Computed values

Au2Ga2Te3Se (C2), -3.6% biaxial strain in the (001) plane by r2SCAN → mean atomic volume 28 Å³ per atom
Pb2HgSn3Se6 (C2/m), -3% uniaxial strain along [010] by HSE06 → mean atomic volume 28 Å³ per atom
TiSi3C4 (P3m1), +0.8% uniaxial strain along [1-100] by r2SCAN → mean atomic volume 11 Å³ per atom
CdI2-type silicon disulfide by optB88-vdW → mean atomic volume 19 Å³ per atom [expt.: SiS2 (I-42d): volume = 21.34 Å³/atom (diffraction)]
Ca4BiTe2Br (I4/mmm), at 1 GPa by HSE06 → mean atomic volume 32 Å³ per atom
V7Mo (I4/mmm) by HSE06 → mean atomic volume 13 Å³ per atom
diniobium carbide (Nb2C) (P-3m1), +0.8% biaxial strain in the (10-10) plane by PBEsol → mean atomic volume 14 Å³ per atom
sodium lutetium sulfide (NaLuS2) (R-3m), -3% biaxial strain in the (0001) plane by PBEsol → mean atomic volume 20 Å³ per atom [expt.: unstrained NaLuS2 (R-3m): volume = 21.49 Å³/atom (293 K, diffraction)]